Computed values

3C-SiC [F$\bar{4}$3m, no. 216] (geometry optimized with r2SCAN) was studied in r2SCAN with independent particles and G0W0's gap, where absorption reaches 1 per μm (remark: by direct transitions alone, 3.44 eV above the indirect gap), where its calculated optical gap E$_{opt}$ equals 6.01 eV. In experiments on it, the band gap is 2.4 eV (3C, 300 K).
Within r2SCAN with independent particles and HSE06's gap, where absorption reaches 1 per μm, sulvanite Cu$_3$VS$_4$ (geometry optimized with r2SCAN) (remark: by direct transitions alone, 0.51 eV above the indirect gap) is found to have a calculated optical gap E$_{opt}$ of 2.55 eV. Experiment gives it an optical gap of 1.3 eV (at an unstated temperature, by infrared absorption).
Within r2SCAN with independent particles and HSE06's gap, where absorption reaches 1 per μm, monoclinic WO$_3$ [P2$_1$/c, no. 14] (geometry optimized with r2SCAN) is found to have a calculated optical gap E$_{opt}$ of 3.54 eV. Experimentally, WO3 (P21/c) has a band gap of 2.7 eV (n-type).
CaZnOS [P6$_3$mc, no. 186] (geometry optimized with r2SCAN) was studied in G0W0 and the Wannier-Mott model, for the lowest exciton, which may be dark or indirect (remark: with the binding by the Wannier–Mott model), where its calculated optical gap E$_{opt}$ equals 4.43 eV. Experiment gives CaZnOS (P63mc) a band gap of 3.7 eV (experimental value quoted from Sambrook et al. 2007).